DFT results

crystal, symmetry, method, result, experiment
lithium silver chloride Li4AgCl5, I4/mmm, DFT-PBE, E_form -1.56 eV/atom, -
smithsonite (ZnCO3), R-3c, DFT (LDA), atomic volume 9.0 Å³ per atom, volume = 9.39 Å³/atom (diffraction)